With PBE, we obtain for PtNi3Al4 (P4/mmm) (-1% (100) biaxial strain) an atomic volume of 12.7 Å³ per atom.
Calculations on Mo3WS8 (Imm2) (+1.5% (010) biaxial strain) with GFN1-xTB (tight binding) (remark: doubtful: it relaxed to a cell whose proportions differ from the given one's by over 8%) yield an atomic volume of 18.0 Å³ per atom.
With AM05, we obtain for delta-HfN an atomic volume of 11.3 Å³ per atom. When it is measured, the volume is 11.53 Å³/atom (diffraction).
With PBEsol, we obtain for Cd3Zn5S8 (P3m1) an atomic volume of 21.2 Å³ per atom.
Calculations on Mn6RuPtN2 (P4/mmm) (+0.75% (001) biaxial strain) with MACE-MPA-0 (machine-learned potential) yield an atomic volume of 11.3 Å³ per atom.
Calculations on GeSb2Te4 (R3m) (-3% (0001) biaxial strain) with rev-vdW-DF2 yield an atomic volume of 30.3 Å³ per atom.
Calculations on Ti3Ni4 (R-3) with PET-OMAD-S (machine-learned potential) yield an atomic volume of 12.7 Å³ per atom. In the lab, it shows a volume of 13.03 Å³/atom (293 K, diffraction).
Calculations on Cu5NiSn2 (Pmm2) (-1.6% uniaxial strain along [010]) with PBE yield an atomic volume of 14.2 Å³ per atom.
With PBE, we obtain for Hf2ZrTiS8 (P-42m) (at 2.5 GPa) an atomic volume of 19.6 Å³ per atom.
With PBEsol, we obtain for MoP (P6_3/mmc) (+3% (0001) biaxial strain) an atomic volume of 14.7 Å³ per atom. In experiments on unstrained MoP (P-6m2), the volume is 14.35 Å³/atom (diffraction).
With SevenNet-0 (machine-learned potential), we obtain for Sr2NiTeO6 (P4/mbm) an atomic volume of 13.1 Å³ per atom. Experimentally, Sr2NiTeO6 (C2/m) has a volume of 12.34 Å³/atom (diffraction).
Calculations on BiNbC2 (P63mc) (at 1 GPa) with PBE+D3(BJ) yield an atomic volume of 18.0 Å³ per atom.
With PBEsol, we obtain for ScInGa2O6 (R3) an atomic volume of 10.8 Å³ per atom.
Calculations on Te2Se7 (P1) (at 0.5 GPa) with PET-OMAD-S (machine-learned potential) yield an atomic volume of 25.1 Å³ per atom.
With PET-OMAD-S (machine-learned potential), we obtain for SnGe (Pmma) an atomic volume of 28.6 Å³ per atom.
With PBEsol, we obtain for MgNiTi4O8 (F-43m) an atomic volume of 10.5 Å³ per atom.